Computed values

DFT (r2SCAN) gives CdHg2STe2 (P3m1, #156) (remark: without LO-TO splitting) a highest optical phonon frequency at Γ of 258 cm⁻¹.
DFT-PBE predicts that ordered In0.5Ga0.5As (P3m1, #156) (remark: without LO-TO splitting) has a highest optical phonon frequency at Γ of 244 cm⁻¹.
Experiment gives unstrained CsBr (CsCl structure, Pm-3m) a transverse speed of sound of 1.393 km/s (polycrystal, derived from elastic constants and density, VRH average). Experiment gives unstrained CsBr (CsCl type, Pm-3m) a longitudinal speed of sound of 2.491 km/s (single crystal, 286 K, Hill average of single-crystal constants, ultrasonic pulse). Experiment gives unstrained CsBr (Pm-3m) a Debye temperature of 149 K (from elastic constants, ultrasonic elastic constants at low temperature). SevenNet-0 (machine-learned potential) predicts that CsBr (Pm-3m, #221) (on the lattice of CsCl) has a longitudinal sound speed in the polycrystalline material of 2.805 km/s, a polycrystalline shear wave velocity of 1.462 km/s and a Debye temperature Θ_D from the average sound velocity of 145.8 K.
optB88-vdW predicts that ordered W0.25Mo0.75S0.25Te1.75 (Pm, #6) (+2.25% shear strain between [010] and [001]) has a density of electronic states g(E) within roughly 0.4 eV on either side of the Fermi level of 0.338 states/eV per atom, a strain energy of 0.640 meV per atom and a shear component of the stress tensor of 0.340 GPa.